DFT results

Formula & Symmetry & Case & Method & Result & expt. \\
\hline
Zn$_7$Nb$_6$ & R-3m & ε$_{biax}$ = -1.5% in the (0001) plane & DFT-PBEsol & density of states N(E) averaged over approximately E$_F$ ± 0.4 eV 0.628 states/eV per atom & - \\
ZnPt & P6$_3$/mmc & - & PET-MAD-S 1.6 (machine-learned potential) & volume 16.5 Å³ per atom & ZnPt (P4/mmm): volume 14.40 Å³/atom (diffraction) \\
ordered GeS$_{0.25}$Se$_{0.75}$ & Pm & - & rev-vdW-DF2 & volume 23.0 Å³ per atom & - \\
ordered W$_{0.5}$Mo$_{0.5}$Al$_5$ & P312 & - & DFT-PBEsol & volume 15.1 Å³ per atom & - \\